Formula & Space group & Case & Theory & Elastic shear modulus [GPa] & Modulus of elasticity in tension [GPa] & experiment \\
\hline
LaFe$_2$Si$_2$ & I4/mmm, no. 139 & non-spin-polarized & DFT (r2SCAN) & 78 & 191 & - \\
tungstyl chloride & Pnma, no. 62 & - & r²SCAN+rVV10 & 18 & 46 & - \\
KCo$_2$Ga$_4$ & I4/mmm, no. 139 & - & DFT (r2SCAN) & 20 & 52 & - \\
SrPtF$_6$ & R$\bar{3}$, no. 148 & - & DFT (r2SCAN) & 8 & 20 & - \\
V$_3$SiC & Cmcm, no. 63 & - & DFT (r2SCAN) & 125 & 317 & - \\
Na$_2$H(BH$_4$) & I$\bar{4}$2d, no. 122 & - & DFT (r2SCAN) & 8.1 & 21 & - \\
LuBeC & P42/mmc & - & DFT (r2SCAN) & 64 & 166 & - \\
CaZn$_2$Al$_2$ & I4/mmm, no. 139 & - & DFT (r2SCAN) & 42 & 105 & - \\
TiVO2 & R-3m & - & DFT-PBE & 65 & 174 & - \\
OsIr2PtSi4 & Pm & no spin & DFT (r2SCAN) & 107 & 277 & - \\
Y$_2$NiAu & Amm2, no. 38 & non-spin-polarized & DFT (r2SCAN) & 26.5 & 72.2 & - \\
Y$_3$Cu$_4$Ge$_4$ & Immm, no. 71 & - & DFT (r2SCAN) & 74 & 180 & - \\
ScNiGe & Pnma, no. 62 & - & DFT-PBE & 62 & 158 & - \\
ScCu$_4$Au & F$\bar{4}$3m, no. 216 & - & DFT (r2SCAN) & 53 & 141 & - \\
HfVN & P4/nmm & - & DFT (r2SCAN) & 157 & 389 & - \\
YCd$_2$ & I4/mmm, no. 139 & - & DFT (r2SCAN) & 27 & 71 & - \\
Ti$_2$NbB$_6$ & P6/mmm, no. 191 & non-spin-polarized & DFT (r2SCAN) & 251 & 575 & - \\
Ce$_3$In & Pm$\bar{3}$m, no. 221 & - & DFT-PBE & 28.9 & 71 & - \\
NaCoGeO$_4$ & P2/c, no. 13 & - & DFT (r2SCAN) & 55 & 140 & - \\
Ta4CoSi & P4/mcc & - & DFT (r2SCAN) & 135 & 339 & - \\
CaFeSi & P4/nmm, no. 129 & - & DFT (r2SCAN) & 43 & 106 & - \\
Li2AuBi & Cmcm & - & DFT (r2SCAN) & 16 & 41 & - \\
LiIrB & P6$_3$/mmc, no. 194 & - & DFT (r2SCAN) & 29 & 80 & - \\
gadolinium hexaboride & Pm$\bar{3}$m, no. 221 & - & DFT (r2SCAN) & 102.2 & 258 & Young's modulus = 209 GPa (polycrystal, 96.7% dense) \\
sodium metaborate & I$\bar{4}$2d, no. 122 & - & DFT (r2SCAN) & 98 & 244 & - \\
TaNb$_2$C$_3$ & P6$_3$/mmc, no. 194 & - & DFT (r2SCAN) & 197 & 489 & - \\
Ti$_6$BeAs$_2$ & P$\bar{6}$2m, no. 189 & - & DFT (r2SCAN) & 95 & 232 & - \\
Lu4As2Te3 & Immm & - & DFT (r2SCAN) & 40 & 97 & - \\
Ti$_2$ClF$_5$ & Amm2, no. 38 & - & r²SCAN+rVV10 & 15 & 40 & - \\
BaAl$_2$O(BO$_3$)$_2$ & C2, no. 5 & - & DFT (r2SCAN) & 18 & 47 & - \\
CeFe2B2C & I4/mmm & - & DFT (r2SCAN) & 77 & 195 & - \\
LiBeB & P2$_1$/m, no. 11 & - & DFT-PBE & 60 & 133 & - \\